DFT results

1. TaGeSi [#153]: DFT (PBEsol) theoretical band gap E$_g$ 0.0 eV; vs expt.: TaGeSi (phase not stated): band gap = 0 eV (metallic, no gap)
2. rock-salt MgSe [#225]: WC theoretical band gap E$_g$ 1.6 eV; vs expt.: MgSe (zincblende, F-43m): band gap = 4.0 eV
3. M'-YTaO$_4$, +1% (100) biaxial strain, out-of-plane dimension fixed: HSE06@PBE theoretical band gap E$_g$ 5.9 eV; vs expt.: YTaO4 (P2/c): optical gap = 5.1 eV (at an unstated temperature, from absorption and luminescence, on a powder)
4. stishovite (SiO$_2$) [#136]: GW (G0W0@PBE) theoretical band gap E$_g$ 7.9 eV; vs expt.: optical gap = 8.75 eV (single crystal, 290 K, optical absorption threshold)
5. NiSe, sheet, +2% biaxial strain in its plane: revPBE theoretical band gap E$_g$ 0.0 eV
6. TaSnSe$_4$, 2D form, both in-plane lattice constants changed by -1%: DFT (PBE) theoretical band gap E$_g$ 0.0 eV
7. TaSi5C5Sn [P3], +3% uniaxial strain along [11-20]: r2SCAN meta-GGA theoretical band gap E$_g$ 0.0 eV
8. wurtzite MgO [#186]: DFT (PBEsol) theoretical band gap E$_g$ 3.4 eV; vs expt.: MgO (magnesia, Fm-3m): band gap = 7.8 eV
9. TiMoTe$_4$, 2D form, uniaxial strain of +2% parallel to the shortest primitive vector: rev-vdW-DF2 theoretical band gap E$_g$ 0.0 eV
10. HfV [#187], at a pressure of 10 GPa: AM05 theoretical band gap E$_g$ 0.0 eV
11. ZrNbRu$_2$Si$_2$ [#6], at a pressure of 8 GPa: r2SCAN meta-GGA theoretical band gap E$_g$ 0.0 eV
12. NaSr$_2$LaTi$_4$O$_{12}$ [#111]: revPBE+U theoretical band gap E$_g$ 2.3 eV